{"formula": "CuCNSe", "sg": "P6_3mc", "xc": "r2SCAN+D3(BJ)", "remark": "doubtful", "electron effective mass [m_e]": 0.98}
{"formula": "VPd3", "sg": "Pm-3m", "case": "+1.5% uniaxial strain along [111]", "xc": "GGA-PBEsol", "remark": "not the ground state", "volume [Å³/atom]": 14.2, "experiment": "unstrained VPd3 (I4/mmm): volume = 14.34 Å³/atom (diffraction)"}
{"formula": "Rb2Zn2OSe2", "sg": "C2/m", "xc": "LDA", "volume [Å³/atom]": 22.5}
{"formula": "Al4AsSe3", "sg": "I4/mmm", "xc": "HISS", "remark": "without LO-TO splitting", "highest zone-center phonon [cm-1]": 238}
{"formula": "Fe2P-type Pd2Ge", "xc": "LAK", "calculated band gap [eV]": 0.00}
{"formula": "Pb5SSe3Te", "sg": "R3m", "xc": "r2SCAN+SOC", "remark": "doubtful: it includes the strain energy of another functional's geometry", "formation energy [eV/atom]": -0.53}
{"formula": "La3CuNi", "sg": "Cmcm", "xc": "GGA-PBEsol", "remark": "doubtful: the cell and its end members may not have kept one structure", "energy of mixing from La3Cu2 and La3Ni2 in the I4/mmm structure [meV/atom]": 4.656}
{"formula": "CdGa4Bi4Se", "sg": "R3m", "xc": "HSE06", "volume [Å³/atom]": 31.5}